Simulation summary

DFT-r2SCAN predicts that B2 HfPt (remark: doubtful) has a Fermi-surface average of vF of 6.745 10⁵ m/s.
PW91 gives Ag₃Pt (space group Pm3̄m) (+2.25% (001) biaxial strain) a Fermi-surface average of vF of 8.799 10⁵ m/s, an energy difference ΔE with respect to the unstrained lattice of 3.655 meV per atom and an avg. in-plane stress (+ = tension) of 1.699 GPa.
DFT-r2SCAN predicts that WMo2 (space group P-3m1) (remark: doubtful) has a Fermi-surface average of vF of 8.117 10⁵ m/s.
r²SCAN+rVV10 predicts that CoAgCu₂ (space group P4/mmm) (remark: doubtful) has a Fermi-surface average of vF of 4.784 10⁵ m/s.
DFT-r2SCAN gives cubic TiAl₃ (remark: doubtful) a Fermi-surface average of vF of 5.325 10⁵ m/s.
RPBE+SOC gives Cd₂Bi (space group P6/mmm) a Fermi-surface average of vF of 6.892 10⁵ m/s.
DFT-PBEsol predicts that CdZn2Sn (space group F-43m) has a Fermi-surface average of vF of 10.76 10⁵ m/s.
DFT-PBEsol gives Heusler MnFe2Al (space group Fm-3m) (remark: not the ground state) a Fermi-surface average of vF of 1.188 10⁵ m/s and a highest spin magnetic moment among all atomic sites of 2.191 μ_B.
PW91 gives MoAg (space group P2₁/m) (remark: doubtful) a Fermi-surface average of vF of 4.708 10⁵ m/s.
DFT-PBEsol predicts that TiAl (space group P4/nmm) (ε = -1.5% along [100], all other strain components zero) (remark: doubtful) has a Fermi-surface average of vF of 2.695 10⁵ m/s.
DFT-r2SCAN predicts that NiAs (space group F4̄3m) (remark: doubtful) has a Fermi-surface average of vF of 6.847 10⁵ m/s.
PW91 predicts that CoAg3 (space group Pmm2) (-1.5% uniaxial strain along [100]) (remark: doubtful) has a Fermi-surface average of vF of 2.748 10⁵ m/s.
PW91 predicts that TaInO₂ (space group P6̄m2) (remark: doubtful) has a Fermi-surface average of vF of 4.795 10⁵ m/s.
DFT-PBE predicts that MnTe (space group P6₃/mmc) has a Fermi-surface average of vF of 3.398 10⁵ m/s and a highest spin magnetic moment among all atomic sites of 3.764 μ_B. Experiment gives MnTe (P63/mmc) an ordered moment of 4.62 μB (for Mn, at 2 K, by neutron diffraction, on a single crystal).
DFT-PBEsol gives delta-AuSn (-4.5% (112̄0) biaxial strain) (remark: doubtful) a Fermi-surface average of vF of 9.983 10⁵ m/s.
DFT-PBEsol predicts that Nb2CN (space group P4/mmm) (+0.75% shear strain between [110] and [001]) has a Fermi-surface average of vF of 7.967 10⁵ m/s, an energy difference ΔE with respect to the unstrained lattice of 0.271 meV per atom and a shearing stress of 1.074 GPa.
DFT-PBE predicts that ZrN (space group P63/mmc) (remark: doubtful) has a Fermi-surface average of vF of 4.582 10⁵ m/s.
DFT (LDA) gives Sn₂CGe (space group P6̄m2) (remark: doubtful) a Fermi-surface average of vF of 4.950 10⁵ m/s.
DFT-PBEsol gives NiGaZn₂ (space group P4/mmm) (+0.5% (001) biaxial strain) (remark: doubtful) a Fermi-surface average of vF of 6.793 10⁵ m/s.
revPBE predicts that MgGePBi (space group R3m) (at 8 GPa) has a Fermi-surface average of vF of 9.226 10⁵ m/s.
DFT-PBEsol predicts that LiCuF₂ (space group P4/mmm) has a Fermi-surface average of vF of 2.061 10⁵ m/s.
DFT-r2SCAN predicts that TiIn (space group Pm-3m) (on the lattice of HfIn) (remark: doubtful) has a Fermi-surface average of vF of 3.287 10⁵ m/s.
PBEsol+SOC gives TiWN₂ (space group P6̄m2) a Fermi-surface average of vF of 2.433 10⁵ m/s.
DFT (LDA) predicts that Mo (space group Im3̄m) has a Fermi-surface average of vF of 8.016 10⁵ m/s.
DFT-PBEsol gives NbWMo (space group P3m1) (-3% (0001) biaxial strain) a Fermi-surface average of vF of 7.599 10⁵ m/s, an energy difference ΔE with respect to the unstrained lattice of 34.93 meV per atom and an avg. in-plane stress (+ = tension) of -11.47 GPa.
DFT-PBE gives WSi₂ (space group P6/mmm) (remark: doubtful) a Fermi-surface average of vF of 7.414 10⁵ m/s.
DFT (LDA) predicts that SnVGe2 (space group P-4m2) (remark: doubtful) has a Fermi-surface average of vF of 2.385 10⁵ m/s.
DFT-r2SCAN gives RhCu (space group P6̄m2) a Fermi-surface average of vF of 3.599 10⁵ m/s.
DFT-PBEsol predicts that NiMg (space group Pm-3m) (remark: doubtful) has a Fermi-surface average of vF of 4.832 10⁵ m/s.
rSCAN predicts that ordered Sn₀.₅Si₀.₅Sb (space group P4/mmm) (remark: doubtful) has a Fermi-surface average of vF of 10.41 10⁵ m/s.
DFT-r2SCAN predicts that CsCl-type CoAl (under 10 GPa pressure) (remark: doubtful) has a Fermi-surface average of vF of 3.168 10⁵ m/s.
DFT-r2SCAN predicts that hcp La (space group P63/mmc) (+0.8% biaxial strain in the (0001) plane) (remark: doubtful) has a Fermi-surface average of vF of 3.513 10⁵ m/s.